Calculated properties

Ti2NbAl9 (C2/m) by PET-MAD-S 1.6 (machine-learned potential) (remark: without LO-TO splitting) -> highest phonon wavenumber at q = 0 (without LO–TO splitting) 349 cm^-1
W5Nb4 (I4/mmm), +3.6% strain along [110], no Poisson relaxation by HSE06 -> D(E) averaged from about 0.2 eV below to about 0.2 eV above E_F 0.522 states/eV per atom, energy relative to the unstrained structure 21.87 meV atom⁻¹, tension-positive uniaxial stress 11.38 GPa
LuLaO3 (P3m1) by PBEsol -> formation enthalpy -3.51 eV/atom
Ta2Ti3Si4 (P21/c) by PET-OMAD-S (machine-learned potential) -> lowest zone-centre optic mode frequency (negative when imaginary) 103.5 cm^-1
Mg2GdAg (I4/mmm), at 4.5 GPa by vdW-DF2 -> net magnetic moment μ 0.00 μ_B/atom
Pt2Pd3Cu (P4/mmm), +1.6% uniaxial strain along [100] by PBEsol -> D(E) averaged from about 0.2 eV below to about 0.2 eV above E_F 1.506 states/eV per atom, energy relative to the unstrained structure 1.903 meV atom⁻¹, tension-positive uniaxial stress 2.597 GPa
NbTl2CsTe4 (I-42m) by PET-OMAD-S (machine-learned potential) -> mean atomic volume 37.8 A^3/atom
Fe2CoMo (P4/mmm) by PBEsol+SOC -> D(E) averaged from about 0.2 eV below to about 0.2 eV above E_F 1.035 states/eV per atom, maximum local spin moment 0.649 μ_B, highest atom-resolved orbital moment m_L in absolute value 0.026 μ_B
SrLuF5 (Immm) by r2SCAN -> formation enthalpy -4.22 eV/atom
Pd2Co (Immm), biaxial ε_∥ = +1.5%, (001) plane by PBEsol -> mean atomic volume 13.6 A^3/atom
NbZr4N4 (I4/m) by r2SCAN -> formation enthalpy -1.69 eV/atom
Mo3NbHf2 (R-3m) by PBEsol -> bulk modulus 196 GPa
tetragonal spinel V2ZnO4, at 4 GPa by PBEsol -> mean atomic volume 10.1 A^3/atom [experimental value: V2ZnO4 (Fd-3m) at ambient pressure: volume 10.62 Å³/atom (diffraction)]
Pt2Mo2Se5Te3 (P3m1) by rVV10 -> formation enthalpy -0.20 eV/atom
GeSi5 (P2/c) by MS2 -> mean atomic volume 20.4 A^3/atom
TiSSe (Pc) by PBEsol -> relative energy vs. I212121 ordering -0.253 meV atom⁻¹